First-principles data

## ZnZrN2 (space group Pna21), no spin
HSE06 results
calculated minimum direct band gap: 4.12 eV
density: 5.64 g/cm^3

## monoclinic MgAl$_2$Te$_4$ (space group Pc, no. 7)
r2SCAN+rVV10 results
ΔE$_f$: -0.68 eV/atom

## scheelite-type barium molybdate
r2SCAN results
mean atomic volume: 16.8 Å3/atom
measured: volume = 16.67 Å³/atom (298 K, diffraction)

## orthorhombic Mn$_3$Fe$_7$B$_{10}$ (space group Pccn, no. 56)
r2SCAN results
ΔE$_f$: -0.15 eV/atom

## triclinic Sr$_7$Ru$_{12}$O$_{36}$(O$_2$)$_2$ (space group P-1, no. 2)
r2SCAN results
mean atomic volume: 14.0 Å3/atom

## Tm4RuPt11 (space group P4/m)
r2SCAN results
shear modulus: 87 GPa
modulus of elasticity: 227 GPa

## BiMn3(IO3)(SeO3)7 (space group P1)
HSE06 results
remark: the magnetic order is undecided
maximum magnetic moment on an individual atom: 2.60 μB
magnetic polarization J: 0.00 T
FM stabilisation energy against the most favourable competing order: -1 meV per magnetic atom

## orthorhombic Li$_4$CoFe$_3$O$_8$ (space group Pmma, no. 51)
r2SCAN+U results
ΔE$_f$: -1.82 eV/atom

## trigonal ZnGa$_2$Ge$_2$Te$_2$S (space group P-3m1, no. 164)
r2SCAN+rVV10 results
density: 5.15 g/cm^3
energy relative to competing phases: 48 meV atom⁻¹
cohesive energy: 3.40 eV/atom

## Lu2Co(SO4)2(TeO3)2 (space group P-1), neutral O vacancy, O-rich
r2SCAN+U results
E$_f$: 3.17 eV

## trigonal MgHg$_2$Te$_3$ (space group P3m1, no. 156)
r2SCAN+rVV10 results
shear modulus: 13 GPa
modulus of elasticity: 36 GPa

## monoclinic SrCaHf$_2$O$_6$ (010) (space group P2$_1$/m, no. 11)
r2SCAN+rVV10 results
surface energy γ: 1.51 J m-2

## rhombohedral Nb$_6$Tc$_7$Al (13-41) (space group R-3, no. 148)
r2SCAN results
surface energy γ: 3.09 J m-2

## hexagonal SnNbS$_2$ (space group P6$_3$/mmc, no. 194), V$_{\mathrm{Sn}}^{0}$
r2SCAN results
vacancy-induced change in total magnetic moment: 0.00 μB

## Sc8Zr4Co2Ru3Al (space group Immm)
r2SCAN results
density: 5.43 g/cm^3
energy relative to competing phases: 64 meV atom⁻¹
cohesive energy: 5.16 eV/atom
total DOS at the Fermi energy: 0.60 per eV per atom

## monoclinic ThSb$_3$N (space group P2$_1$/m, no. 11)
r2SCAN+rVV10 results
density: 7.75 g/cm^3
energy relative to competing phases: 84 meV atom⁻¹
cohesive energy: 4.72 eV/atom
total DOS at the Fermi energy: 0.15 per eV per atom

## trigonal ScSe$_3$ (space group P-31m, no. 162)
rev-vdW-DF2 results
mean atomic volume: 33.0 Å3/atom

## Ta9V2S2 (space group I4/mmm)
r2SCAN results
calculated electronic band gap: 0.00 eV

## LiRhAl2 (space group Cmcm)
r2SCAN results
shear modulus: 75 GPa
modulus of elasticity: 185 GPa

## YbCu15ZnGa15Te32 (space group P1)
HSEsol results
total magnetic moment per atom: 0.00 Bohr magnetons per atom

## cubic CaGd$_2$O$_4$ (space group Fd-3m, no. 227)
r2SCAN results
maximum magnetic moment on an individual atom: 6.86 μB
magnetic polarization J: 0.00 T
FM stabilisation energy against the most favourable competing order: -4 meV per magnetic atom

## tetragonal KCu$_2$O$_2$ (space group I4$_1$/amd, no. 141)
r2SCAN results
density: 4.00 g/cm^3
energy relative to competing phases: 86 meV atom⁻¹
cohesive energy: 3.74 eV/atom
total DOS at the Fermi energy: 0.51 per eV per atom

## rhombohedral CaCdTe$_2$ (space group R-3m, no. 166)
HSE06 results
calculated minimum direct band gap: 2.11 eV
calculated E$_g$^SOC: 1.17 eV

## h-BN-type ZnO (space group P63/mmc), (0001) surface
r2SCAN results
ionization potential (IP): 5.73 eV
measured: ZnO (P63mc): ionisation energy = 8 eV (approximate)

## orthorhombic HfTa$_2$O$_7$ (space group Ima2, no. 46), He$_{\mathrm{i}}$
r2SCAN results
interstitial helium binding energy: -0.79 eV
relaxation volume Ω$_{rel}$ of an interstitial helium atom: 5.1 Å^3
change in total magnetic moment of the cell on adding one He atom: 0.00 μB

## trigonal GaAl$_2$Se$_3$ (space group P-3, no. 147)
r2SCAN+D4 results
shear modulus: 16 GPa
modulus of elasticity: 41 GPa

## orthorhombic CaRh$_3$Si$_2$ (space group Imma, no. 74)
r2SCAN results
total magnetic moment per atom: 0.00 Bohr magnetons per atom

## tetragonal Zn$_2$CrO$_4$ (001) (space group P4$_1$22, no. 91)
learned potential, on a structure that it relaxed and DFT didn't results
N adsorption energy from a machine-learned potential (geometry optimized with that potential, not DFT): 2.44 eV

## MnRhTe4 (space group P2/m)
r2SCAN results
remark: the magnetic order is undecided
total magnetic moment per atom: 0.61 Bohr magnetons per atom

## KV3O8 (space group P21/m)
r2SCAN+rVV10 results
weighted surface energy of the Wulff shape: 0.45 J m-2
largest {hkl} Wulff area fraction: 31 %
flatness of the minimum-surface-energy crystal shape: 1.82
Wulff shape elongation: 1.04
equilibrium morphology sphericity: 0.87
energy of formation of a 5 nm nanocrystal: -2.508 eV/atom

## orthorhombic AgCu$_3$O$_4$ (310) (space group Cmmm, no. 65)
r2SCAN results
surface energy γ: 0.81 J m-2

## monoclinic Li$_2$Nb$_4$O$_{11}$ (space group C2/c, no. 15)
HSE06 results
calculated electronic band gap: 4.13 eV